First-principles data

Formula & Space group & System & Functional & Result & expt. \\
\hline
SnC & P63mc & started as P63mc (form 1) & r²SCAN & theoretical E$_{g}$ (direct) 1.069 eV & - \\
rhombohedral Ti$_{4}$HfCN$_{4}$ & R3m, rhombohedral & +2% [11$\bar{2}$0] uniaxial strain, lateral dimensions fixed & PET-MAD-S 1.6 (machine-learned potential) & E$_{strained}$ − E$_{unstrained}$ 5.545 meV/atom; uniaxial normal stress (compression negative) 8.652 GPa & - \\
tetragonal strontium zirconium tin oxide Sr$_{2}$ZrSnO$_{6}$ & P4/mmm, tetragonal & at a pressure of 8 GPa & MACE-MPA-0 (machine-learned potential) & V/N 13.6 Å³/atom & - \\
CuAl2-type Fe$_{2}$B & - & - & GGA-PBE & electronic DOS in a window of about ±0.2 eV centered on the Fermi energy 0.754 states/eV per atom; spin polarization around the Fermi energy -19.58 %; highest spin magnetic moment among all atomic sites 1.873 μB & ordered moment 1.9 μB (tetragonal CuAl2-type, for Fe) \\